delafossite CoPdO2 [R-3m]; PBE+D3, Reuss's bound, as under hydrostatic pressure; bulk modulus B_0 209 GPa [observed: bulk modulus 224 GPa (3-layer polytype, powder, high-pressure XRD to 10 GPa)]
sinoite (Si₂ON₂); HSE06 hybrid DFT; theoretical direct band gap 6.58 eV
D022 TiAl₃ [I4/mmm]; MS2; unit-cell edge length a 3.823 Å; unit cell dimension c 8.577 Å [observed: a = 3.854, c = 8.584 Å (DO22, powder diffraction)]
NaCl-type NaBr; revPBE+D3; longitudinal acoustic velocity (v_L) 3.53 km/s; transverse speed of sound 2.04 km/s; T_D 225 K [observed: longitudinal speed of sound 3.33 km/s (298 K), transverse speed of sound 1.89 km/s (at 298 K), Debye temperature 225 K (rocksalt, calorimetric, low-temperature limit)]
CsLu7S11 [Cmce], on the r2SCAN+rVV10 structure; PBE0; theoretical direct band gap 3.57 eV
CsCl-type LuPd [Pm-3m]; GGA-PBEsol; volume per atom 19.5 Å³/atom [observed: volume 20.04 Å³/atom (diffraction)]
UB2 [P6/mmm]; HSE06 hybrid DFT; U spin moment 1.09 μ_B
NdB₆ [Pm3̄m]; optB88-vdW; elastic modulus C33 461 GPa; elastic modulus C44 67.0 GPa; elastic modulus C66 67.0 GPa [observed: C44 59 GPa (single crystal, 200 K, ultrasonic)]
K₂Mg(CO₃)₂ [R3̄m]; rev-vdW-DF2; unit-cell edge length a 5.177 Å; unit cell dimension c 17.125 Å [observed: a = 5.154, c = 17.288 Å (single crystal, synchrotron single-crystal XRD)]
A15 V₃Ge [Pm3̄n]; vdW-DF2; isotropic shear modulus 36.7 GPa; orientation-averaged Young's modulus 102 GPa; Poisson's ratio of a randomly oriented polycrystal 0.393; elastic modulus C11 218 GPa; elastic modulus C12 131 GPa; elastic modulus C13 131 GPa [observed: C11 291.4 GPa (A15, single crystal, 298 K), C12 104.2 GPa (single crystal, 300 K, ultrasonic pulse technique)]
β-MnS [F-43m]; GGA-PBE; formation energy per atom -0.63 eV per atom [observed: formation enthalpy -47.6 kcal/mol (β, sphalerite, 298 K)]
laurite (RuS₂); OFR2; unit-cell edge length a 5.616 Å [observed: a = 5.6 Å (pyrite, 298 K, X-ray diffraction)]